Calculated properties

Formula & Symmetry & Case & Functional & Remark & Formation energy [eV per atom] & lab value \\
\hline
PdTe$_5$ & C2/m & - & PBEsol & - & -0.15 & - \\
CuFe$_3$ & Pm$\bar{3}$m & - & LDA & - & 0.12 & - \\
Bi$_2$Ge$_2$Te$_5$ & P1 & P1 order with 61% unlike pairs & LDA & doubtful: it includes the strain energy of another functional's geometry & -0.08 & Bi2Ge2Te5 (P-3m1): formation enthalpy = -210 kJ/mol (powder, 298 K, EMF of concentration cells) \\
Br$_5$In$_2$K$_3$ & I4/mmm & - & HSE06 & doubtful: it includes the strain energy of another functional's geometry & -1.45 & - \\
MgRh$_2$Ta & Fm$\bar{3}$m & - & PBEsol & - & -0.53 & - \\
NaInGa4Se8 & P-42m & - & PBEsol & - & -0.61 & - \\
S$_3$Se$_3$Sn$_2$Zr & R3 & - & r2SCAN+D3(BJ) & - & -0.85 & - \\
Ag$_3$CuF$_8$ & R$\bar{3}$m & - & PBEsol+D3(BJ) & doubtful: it includes the strain energy of another functional's geometry & -1.12 & - \\
Al$_3$Hf$_2$Zr$_2$ & P6/mmm & - & N12 & - & -0.43 & - \\
CoFe & Pnma & - & LDA & doubtful: it includes the strain energy of another functional's geometry & 0.10 & - \\
As$_4$BGa$_4$P & Imm2 & - & TPSS & doubtful: it includes the strain energy of another functional's geometry & -0.17 & - \\
ordered Sr$_{0.5}$Ca$_{0.5}$O & P$\bar{3}$m1 & P-3m1 order with 12% unlike pairs & MACE-MPA-0 (machine-learned potential) & - & -2.85 & - \\
C8H8O2Se2 & P-1 & - & rVV10 & - & -0.18 & - \\
Al$_3$NiRu & Cmcm & - & HSE06 & doubtful: it includes the strain energy of another functional's geometry & -0.66 & - \\
ClRuTe & P$\bar{1}$ & P-1 order with 62% unlike pairs & N12 & doubtful: it includes the strain energy of another functional's geometry & -0.16 & - \\
Ag$_2$AlTi & Fm$\bar{3}$m & - & SevenNet-0 (machine-learned potential) & - & -0.10 & - \\
AlNaO$_8$W$_2$ & P$\bar{3}$m1 & - & LDA & - & -2.57 & - \\
Cr3Pd7 & C2/m & spins ferromagnetic & r2SCAN & - & -0.12 & - \\
In4GaAs5 & I-4 & - & LDA & doubtful: it includes the strain energy of another functional's geometry & -0.22 & - \\
NbMoWPt2Si6 & P1 & P1 order with 0% unlike pairs & PET-MAD-S 1.6 (machine-learned potential) & - & -0.32 & - \\
Au$_2$CuInPd & P3m1 & - & PET-OMat-S (machine-learned potential) & - & -0.17 & - \\
PtSbZr & Pnma & - & PBEsol & - & -0.79 & - \\
Ag$_2$HgSSiTe$_3$ & Cm & - & MACE-MPA-0+D3(BJ) (machine-learned potential) & - & -0.11 & - \\
Ca$_2$O$_4$Pb & I4/mmm & - & SevenNet-l3i5 (machine-learned potential) & - & -1.90 & - \\
Pb$_7$SiSn$_2$ & Cm & - & r2SCAN & - & 0.21 & - \\
Ta3V2CN4 & P3m1 & - & SG4 & - & -1.04 & - \\
Sn3SiO8 & I-42m & - & vdW-DF & - & -1.71 & - \\
Mg$_2$PtSr & Cmcm & - & PET-OMat-S (machine-learned potential) & - & -0.61 & - \\
GaGe$_3$Ru$_4$ & R3 & - & PBEsol & - & -0.31 & - \\
FeCoPtNi5 & Pmm2 & - & AM05 & doubtful: it includes the strain energy of another functional's geometry & -0.06 & - \\
CaCl$_5$Ti & C2/c & - & r2SCAN & - & -2.21 & - \\
In3IrO6 & R-3 & - & r2SCAN & - & -1.55 & - \\